DFT results

NbNi (space group Pmma) / PET-OMat-S (machine-learned potential) / energy of formation: -0.14 eV/atom; vs observed: Nb6.5Ni6.5 (alloy, R-3m): formation enthalpy -0.2342 eV/atom (calorimetry)
rhombohedral HfSTe (space group R-3m) / r²SCAN (remark: doubtful: it includes the strain energy of another functional's geometry) / energy of formation: -1.39 eV/atom
zirconium nitride iodide (ZrNI), nanosheet, lattice parameters set to UNI values / PBEsol / mean distance to the nearest neighbour: 2.543 Å / height between the outermost atoms: 5.794 Å / mean distance from the Zr site to its 4 nearest neighbours: 2.137 Å
Cd3STe2 (space group Imm2), -1% biaxial strain in the (001) plane / SOGGA / hole mass (harmonic mean over directions): 0.151 m_e / energy relative to the unstrained cell: 0.946 meV/atom / mean in-plane stress, positive in tension: -0.426 GPa
orthorhombic YLuAu6 (space group Pmm2), ε_[001] = -0.75%, uniaxial / PBEsol / density of states within about 0.2 eV of the Fermi level: 0.328 states/eV per atom / energy relative to the unstrained cell: 0.360 meV/atom / uniaxial stress, positive in tension: -0.896 GPa
monoclinic PbCuSbTe3 (space group P21/m) / PBEsol / energy of formation: -0.14 eV/atom
monoclinic scandium dioxide (ScO2) (space group C2/m), -1.2% biaxial strain parallel to (001) / r²SCAN / volume: 10.4 Å³/atom
triclinic C4H8N10O8 (space group P-1) / r2SCAN+D3(BJ) / volume: 9.5 Å³/atom; vs observed: volume 9.79 Å³/atom (296 K, diffraction)
monoclinic PbSnSTe (space group P2/m) / r²SCAN / energy of formation: -0.43 eV/atom
Ga5Al3As8 (space group R3m), -1% uniaxial strain along [11-20] / PET-MAD-S 1.6 (machine-learned potential) / energy relative to the unstrained cell: 0.774 meV/atom / uniaxial stress, positive in tension: -1.082 GPa
antiperovskite Sr3SnO (space group Pm-3m) / r²SCAN / shear modulus (Hill average): 39.52 GPa / Young's modulus (Hill average): 93.28 GPa / elastic constant C11: 96.67 GPa / elastic constant C12: 24.58 GPa / elastic constant C44: 42.02 GPa / Poisson's ratio (Hill average): 0.180
InFeTiO5 (space group P-1) / PBE+U / energy of formation: -2.36 eV/atom
tetragonal lead molybdate (PbMoO4) (space group I41/amd) / r2SCAN-L / hole mass (harmonic mean over directions): 0.659 m_e
monoclinic CdAl4As2P2S (space group Pm) / HSE06 / volume: 22.2 Å³/atom
tetragonal MgZnS2 (space group P-4m2) / DD-r2SCANH / calculated smallest direct gap: 4.560 eV
tetragonal MnIrCoAl (space group P4/nmm) / rVV10 (remark: without LO-TO splitting) / top optical phonon: 343 cm-1
Cd8SeTe7 (space group Pmm2) / MACE-MPA-0 (machine-learned potential) / bulk modulus: 34 GPa
orthorhombic vanadium digermanide (VGe2) (space group Fddd) / r²SCAN / density of states within about 0.4 eV of the Fermi level: 0.502 states/eV per atom
cubic Cs2NaZnF6 (space group Fm-3m) / r²SCAN / energy of formation: -2.62 eV/atom
cubic RuPtCuAl (space group F-43m) / rVV10 (remark: doubtful) / spin polarisation near the Fermi level: -22.97 % / largest spin moment on one atom: 0.532 μB
triclinic C2H18CdN2O12S2 (space group P-1), +0.8% biaxial strain parallel to (001) / HSE06+D3 / longest distance from O to its first shell of neighbours: 1.480 Å
tetragonal ScRh2CuB (space group P4/mmm) / r²SCAN / energy of formation: -0.60 eV/atom
rhombohedral HgIn4Sb4Se (space group R3m) / r²SCAN / volume: 34.3 Å³/atom
SnSi4Ge4C (space group Cm), +0.75% biaxial strain in the (100) plane / r²SCAN / volume: 20.2 Å³/atom